As measured, LaP (Fm-3m) has a bulk modulus of 67 GPa. rock-salt LaP in Fm-3m was studied in AM05, where its K_0 equals 76 GPa.

rubidium silver chromium fluoride (Rb2AgCrF6) in Fm-3m was studied in SevenNet-l3i5 (machine-learned potential), where its K_0 equals 42 GPa.

When Mg2Sn (Fm-3m) is measured, the bulk modulus is 41.3 GPa (Voigt average from measured stiffnesses). cubic Mg2Sn was studied in DFT (LDA), where its K_0 equals 49 GPa.

Experiment gives unstrained PbS (Fm-3m) a bulk modulus of 58.6 GPa (295 K, Voigt-Reuss-Hill average of measured elastic constants). lead sulfide (PbS) in Fm-3m (cell parameters taken from PbSe) was studied in PET-OMat-S (machine-learned potential), where its K_0 equals 29 GPa.

Within PET-MAD-S 1.6 (machine-learned potential), CuPt-type GaAs0.5Sb0.5 is found to have a K_0 of 56 GPa.

Within DFT-PBE, ordered Cd0.5Mg0.5 in Pm-3m is found to have a K_0 of 43 GPa.

In experiments on Ir (Fm-3m), the bulk modulus is 355 GPa (fcc, 300 K). Ir was studied in DFT-PBE, where its K_0 equals 353 GPa.

zirconium titanium palladium silicide (Zr2TiPdSi4) in Pm was studied in PET-MAD-S 1.6 (machine-learned potential), where its K_0 equals 105 GPa.